{"compound": "Hf4Zr2FeAs2", "space_group": "#38", "system": "uniaxially strained by -3% along [010]", "method": "MACE-MPA-0 (machine-learned potential)", "atomic volume [A^3/atom]": 19}
{"compound": "tetragonal strontium stannate", "space_group": "#140", "system": "under an applied pressure of 6 GPa", "lab value": "SrSnO3 (Pnma) at ambient pressure: volume = 13.07 Å³/atom (diffraction)", "method": "PBEsol", "atomic volume [A^3/atom]": 13}
{"compound": "LiGeBiSe3", "space_group": "#8", "method": "r2SCAN", "atomic volume [A^3/atom]": 25}
{"compound": "Ti2InN MAX phase", "method": "SevenNet-0 (machine-learned potential)", "atomic volume [A^3/atom]": 15}
{"compound": "Cd2Zn4S3Se3", "space_group": "#156", "method": "HSE06", "atomic volume [A^3/atom]": 23}
{"compound": "Ni2CuIn", "space_group": "#123", "method": "LDA", "atomic volume [A^3/atom]": 12}
{"compound": "CuSnSb2", "space_group": "#122", "system": "+0.75% equibiaxial strain in (001)", "method": "SevenNet-l3i5 (machine-learned potential)", "atomic volume [A^3/atom]": 30}
{"compound": "La4CuO7", "space_group": "#12", "method": "MACE-MPA-0 (machine-learned potential)", "atomic volume [A^3/atom]": 15}